First-principles data

Within PBEsol, SrGa4ThN6 in Cm is found to have a high-frequency dielectric constant of 6.67, a minimum optical phonon frequency at q = 0 of 82 cm^-1, a highest phonon frequency at Γ with the non-analytical term correction of 749 cm^-1 and a mean infrared-active phonon frequency of 194 cm^-1.

Within HSE06, K₃As₄OBr₂Cl₄F₇ in No. 1 is found to have a high-frequency dielectric constant of 2.53, a minimum optical phonon frequency at q = 0 of 21 cm^-1 and a highest phonon frequency at Γ with the non-analytical term correction of 824 cm^-1.

HgZn₅Si₆As₁₂ in No. 82 was studied in r2SCANh, where its high-frequency dielectric constant equals 10.72, its minimum optical phonon frequency at q = 0 equals 42 cm^-1 and its highest phonon frequency at Γ with the non-analytical term correction equals 418 cm^-1.

Ruddlesden-Popper distrontium titanate in No. 139 was studied in r2SCAN, where its high-frequency dielectric constant equals 4.55, its minimum optical phonon frequency at q = 0 equals 117 cm^-1, its highest phonon frequency at Γ with the non-analytical term correction equals 727 cm^-1, its lowest polar transverse optical phonon frequency ω_TO equals 135 cm^-1 and its zero-frequency birefringence equals 4.62. When it is measured, the electronic permittivity is 4.5 (powder, infrared reflectivity fit).

Zn8Si18O41(BO3)2 in P1 was studied in r2SCAN, where its high-frequency dielectric constant equals 2.47, its minimum optical phonon frequency at q = 0 equals 28 cm^-1 and its highest phonon frequency at Γ with the non-analytical term correction equals 1446 cm^-1.

Within HSE06, on the structure from r2SCAN, Gd₂AlSbO₇ in No. 74 is found to have a high-frequency dielectric constant of 3.85.

Within B3LYP, Ti3SnO8 in P2/m is found to have a high-frequency dielectric constant of 4.65, a minimum optical phonon frequency at q = 0 of -72 cm^-1 and a highest phonon frequency at Γ with the non-analytical term correction of 780 cm^-1.

Ta3V5O20 in P1 was studied in r2SCAN+U, where its high-frequency dielectric constant equals 4.76, its minimum optical vibrational frequency equals 42 cm^-1, its highest phonon frequency at Γ with the non-analytical term correction equals 1066 cm^-1, its maximum refractive index n over all polarization directions equals 2.22 and its largest principal Born effective charge of V equals 9.88 e.

low-temperature tetragonal La₂NiO₄ was studied in HSE06, on the structure from r2SCAN+U, where its high-frequency dielectric constant equals 4.60.

Within PBE0, BaCa(O2)2 in P-1 is found to have a high-frequency dielectric constant of 3.08, a minimum optical phonon frequency at q = 0 of 99 cm^-1 and a highest phonon frequency at Γ with the non-analytical term correction of 995 cm^-1.

barium titanium oxide in No. 36 was studied in r2SCAN, where its high-frequency dielectric constant equals 5.16, its minimum optical phonon frequency at q = 0 equals 37 cm^-1, its highest phonon frequency at Γ with the non-analytical term correction equals 790 cm^-1 and its mean infrared-active phonon frequency equals 72 cm^-1. In the lab, BaTiO3 (P4mm) shows an electronic permittivity of 5.4.

Within HSE06, Sb4BO6(BO3) in P21 is found to have a high-frequency dielectric constant of 2.62, a minimum optical phonon frequency at q = 0 of 8 cm^-1 and a highest phonon frequency at Γ with the non-analytical term correction of 1481 cm^-1.

cubic perovskite barium metasilicate in No. 221 was studied in r2SCAN0, where its high-frequency dielectric constant equals 3.90, its minimum optical phonon frequency at q = 0 equals -74 cm^-1 and its highest phonon frequency at Γ with the non-analytical term correction equals 700 cm^-1.

MgSi₂B₂O₈ in No. 62 was studied in r2SCAN, where its high-frequency dielectric constant equals 2.68, its minimum optical phonon frequency at q = 0 equals 107 cm^-1, its highest phonon frequency at Γ with the non-analytical term correction equals 1338 cm^-1 and its mean infrared-active phonon frequency equals 330 cm^-1.

BaMnAlF₇ in No. 15 was studied in HSE06, on the structure from r2SCAN+U, where its high-frequency dielectric constant equals 2.23.

Ca2Zr7O16 in C2/m was studied in r2SCAN, where its high-frequency dielectric constant equals 4.41, its minimum optical phonon frequency at q = 0 equals -141 cm^-1 and its highest phonon frequency at Γ with the non-analytical term correction equals 799 cm^-1.

Within r2SCAN, In₂AlAsSe₃ in No. 17 is found to have a high-frequency dielectric constant of 7.70.

Within r2SCANh, strontium tantalum oxynitride in No. 9 is found to have a high-frequency dielectric constant of 5.65, a minimum optical phonon frequency at q = 0 of 50 cm^-1 and a highest phonon frequency at Γ with the non-analytical term correction of 1037 cm^-1.

Tc₂GaAlSi₂ in No. 5 was studied in HSEsol, where its high-frequency dielectric constant equals 20.62, its minimum optical phonon frequency at q = 0 equals 136 cm^-1 and its highest phonon frequency at Γ with the non-analytical term correction equals 477 cm^-1.

Within HSE06, on the structure from r2SCAN+U, Cu₃Be₂B₆O₁₄ in No. 215 is found to have a high-frequency dielectric constant of 3.54.

Sn3W2O9 in C2 was studied in r2SCANh, where its high-frequency dielectric constant equals 5.36, its minimum optical phonon frequency at q = 0 equals -83 cm^-1 and its highest phonon frequency at Γ with the non-analytical term correction equals 979 cm^-1.

Within r2SCAN+U, Li₁₅Cu₉Ti₈Ge₄O₃₆ in No. 2 is found to have a high-frequency dielectric constant of 4.90, a minimum optical phonon frequency at q = 0 of 64 cm^-1, a highest phonon frequency at Γ with the non-analytical term correction of 789 cm^-1, a zero-frequency birefringence of 1.54 and a lowest polar transverse optical phonon frequency ω_TO of 109 cm^-1.

Within r2SCAN, Sr₄GeSiB₄O₁₄ in No. 1 is found to have a high-frequency dielectric constant of 2.96, a minimum optical phonon frequency at q = 0 of 92 cm^-1 and a highest phonon frequency at Γ with the non-analytical term correction of 1479 cm^-1.

SmY₂Ta₃O₁₂ in No. 13 was studied in r2SCAN, where its high-frequency dielectric constant equals 4.31, its minimum optical phonon frequency at q = 0 equals 52 cm^-1, its highest phonon frequency at Γ with the non-analytical term correction equals 832 cm^-1, its lowest polar transverse optical phonon frequency ω_TO equals 154 cm^-1 and its zero-frequency birefringence equals 1.04.